DFT-r2SCAN gives Hf3Ti5N8 (P2/m) (biaxial ε∥ = +1%, (001) plane) a cell volume per atom of 10 Å^3/atom.

SevenNet-l3i5 (machine-learned potential) predicts that AlSiGeNbO8 (I-4m2) has a cell volume per atom of 11 Å^3/atom.

SevenNet-0 (machine-learned potential) predicts that InGaAl2N4 (Cm) (-1% biaxial strain in the (001) plane) has a cell volume per atom of 12 Å^3/atom.

revPBE gives CsGaF4 (I-4m2) a cell volume per atom of 24 Å^3/atom.

SevenNet-l3i5 (machine-learned potential) gives Ge3Si3N8 (C2) (biaxial ε∥ = +1%, (010) plane) a cell volume per atom of 11 Å^3/atom.

DFT-PBE gives cubic perovskite KTaO3 (uniaxially strained by -1.5% along [111]) a cell volume per atom of 13 Å^3/atom. Measurements on unstrained KTaO3 (Pm-3m) find a volume of 12.69 Å³/atom (298 K, diffraction).

DFT-PBE gives PdAuSn4Sb4 (C222) (uniaxially strained by +2.4% along [010]) a cell volume per atom of 27 Å^3/atom.

DFT-PBE predicts that Pt3Cd4 (C2/m) (biaxial ε∥ = -1.5%, (001) plane) has a cell volume per atom of 21 Å^3/atom.

CHGNet 0.3.0 (machine-learned potential) gives CoAuCu2Sn4 (P3m1) a cell volume per atom of 20 Å^3/atom.

rev-vdW-DF2 predicts that WVSeTe3 (P3m1) has a cell volume per atom of 24 Å^3/atom.

PET-OMat-S (machine-learned potential) gives SnCu3O4 (P3m1) a cell volume per atom of 14 Å^3/atom.

DFT-PBE predicts that Ni4GeSi3 (P21) (under 6 GPa pressure) has a cell volume per atom of 12 Å^3/atom.

PBE+U gives Sr3InCrO6 (R-3c) a cell volume per atom of 14 Å^3/atom.

DFT-PBE gives stannite-type Cu2ZnSnS4 a cell volume per atom of 20 Å^3/atom. In the lab, Cu2ZnSnS4 (I-4) shows a volume of 20.02 Å³/atom (293 K, diffraction).

DFT-PBEsol predicts that Pt6TiSi2 (P-6) has a cell volume per atom of 15 Å^3/atom.

DFT-PBE gives Au2In5 (I4/mmm) (under 8 GPa pressure) a cell volume per atom of 21 Å^3/atom.